Simulation summary

| Compound | Symmetry | System | Method | Remark | Result | measured |
|---|---|---|---|---|---|---|
| NbSe2 | P63/mmc | sheet, 1 layer | DFT (LDA) | - | vacuum work function 5.77 eV | NbSe2 (P63/mmc): work function = 5.9 eV |
| Ni7Pt5Fe3Mn | P2 | - | PET-OMat-S (machine-learned potential) | - | V/N 12.8 A^3/atom | - |
| ZnHg4Se5 | R3m | - | Stillinger-Weber (force field) | - | modulus of rigidity (Hill average) 19.85 GPa; isotropic Young's modulus in the Voigt–Reuss–Hill (VRH) scheme 53.12 GPa; C11 87.38 GPa; C12 42.71 GPa; C13 37.47 GPa; C33 82.37 GPa | - |
| CuAl | - | film with its surfaces parallel to the (110) planes, thickness t ≈ 14 Å | DFT-PBEsol | - | a 3.236 angstrom; unit cell dimension b 4.010 angstrom; average nearest-neighbour interatomic distance 2.556 angstrom; z_max − z_min of the atomic positions 12.29 angstrom | - |
| PbBr2 | Pnma | ultrathin sheet, 1-layer slab | DFT (LDA) | - | ionisation energy 7.23 eV | - |
| C40 CrSi2 | P6222 | - | DFT-PBEsol | - | calculated bandgap energy 0.33 eV | band gap = 0.35 eV (C40, thermal gap, resistivity and Hall effect) |
| 3R-MoSSe | - | ultrathin sheet, 2-layer | DFT (LDA) | doubtful | ionisation energy 4.67 eV | - |
| HfSnS2Te2 | Pm | sheet, 2 layers | DFT-PBEsol | doubtful | vacuum work function 5.45 eV | - |
| HfTiS4 | P2/m | sheet, 1 layer | hybrid DFT (HSE06) | - | calculated bandgap energy 1.12 eV | - |
| Ni2SrAs2 | I4/mmm | (101) face, 7.6 Å thick film | DFT-PBEsol | - | density of states within about 0.2 eV of the Fermi energy 0.591 states/eV per atom | - |
| LaTe3 | - | substitutional Br impurity at the Te site (4-fold site) in a sheet, 1 in every 24 substituted | DFT-PBEsol | - | vacuum work function 5.48 eV | - |
| NbTa2Hf2CN4 | Cm | - | DFT-PBEsol | - | E_form -1.37 eV per atom | - |